ordered Si<sub>0.5</sub>Ge<sub>0.5</sub> in #156 by DFT-PBEsol -> volume 21.3 Å³ per atom
AgSbSeTe in #156, -1% biaxial strain in the (0001) plane by MACE-MPA-0 (machine-learned potential) -> volume 26.8 Å³ per atom
MnFe<sub>2</sub>Co in #166, -2% uniaxial strain along [11-20] by MEAM (force field) -> volume 11.7 Å³ per atom
chalcopyrite CuGaS2 in I-42d by DFT-PBEsol -> volume 18.3 Å³ per atom; vs measured: volume 18.75 Å³/atom (diffraction)